Compound  Space group  System  Theory  Remark  Bulk modulus [GPa]  observed
TiCo2Al  P4/mmm  -  SevenNet-l3i5 (machine-learned potential)  -  192  -
CaTaO3  Pm-3m  -  DFT (PBEsol)  -  203  -
NbP  Fm-3m  -  SevenNet-l3i5 (machine-learned potential)  -  151  NbP (I41md): bulk modulus 207 GPa (synchrotron XRD in a diamond anvil cell)
cubic AlN  F-43m  -  PET-MAD-S 1.6 (machine-learned potential)  -  192  AlN (wurtzite, P63mc): bulk modulus 210 GPa (derived from measured elastic constants)
Sn2Ge5Se7  C2/m  -  SevenNet-l3i5 (machine-learned potential)  -  54  -
simple cubic As  -  -  DFT-LDA  -  94  As (R-3m): bulk modulus 41.2 GPa (single crystal, single-crystal X-ray diffraction in helium at room temperature)
NaLiHg  P-6m2  -  RPBE  -  18  -
B2 FeRh  -  -  DFT (PBE)  -  196  -
NbRu3O8  Cmmm  -  GFN1-xTB (tight binding)  -  150  -
HfMoN2  P-3m1  -  MACE-MPA-0 (machine-learned potential)  -  260  -
ZrW  Cmmm  -  MACE-MPA-0 (machine-learned potential)  -  192  -
In7PAs3Sb3  Imm2  -  PET-OMAD-S (machine-learned potential)  -  48  -
Ta2HfNbCo6Al2  P3m1  -  MACE-MPA-0 (machine-learned potential)  -  183  -
Fe4PtNi5  P2/m  -  SevenNet-0 (machine-learned potential)  -  185  -
Rb2S  Fm-3m  on the lattice of K2S  DFT (PBE)  -  29  -
CdSnAs2  R-3m  -  PET-OMat-S (machine-learned potential)  -  62  -
TaSiC2  P3m1  -  PET-OMAD-S (machine-learned potential)  -  200  -
In5NP3As  Cc  Cc order with 47% unlike pairs  PET-OMat-S (machine-learned potential)  -  61  -
PbSi5Ge6  Cm  -  MACE-MPA-0 (machine-learned potential)  -  65  -
NiAl7  Cmmm  -  EAM (force field)  -  88  -
ordered Ga0.5Al0.5N  P3m1  -  MACE-MPA-0+D3(BJ) (machine-learned potential)  -  179  -
ordered Cd0.2Hg0.8S  I-4m2  -  DFT (PBEsol)  -  60  -
Nb3VC4  Pm-3m  -  DFT (PBEsol)  -  318  -
brizziite (NaSbO3)  -  -  PET-OMAD-S (machine-learned potential)  -  75  -
hcp Pd  -  -  DFT (PBEsol)  -  202  Pd (Fm-3m): bulk modulus 190 GPa (powder, X-ray diffraction in a diamond anvil cell to 80 GPa)
B4P2AsSb  Cm  -  GFN1-xTB (tight binding)  -  149  -
matlockite-type BiOCl  -  -  PBE+D3(BJ)  -  59  BiOCl (P4/nmm): bulk modulus 54 GPa (nanostructure, high-pressure X-ray diffraction)
MgMnO2  P3m1  -  DFT (PBE)  not the ground state  116  -
cubic NbC  -  -  SevenNet-l3i5 (machine-learned potential)  -  297  bulk modulus 307 GPa (initial value from lattice parameter compression, shock-based marker pressure scale, high-pressure X-ray diffraction)
L12 Pt3Sn  -  -  r2SCAN meta-GGA  -  225  -
B1 YN  -  -  DFT (PBEsol)  -  171  -
In3BN4  Cmc2_1  -  PET-OMat-S+D3(BJ) (machine-learned potential)  -  150  -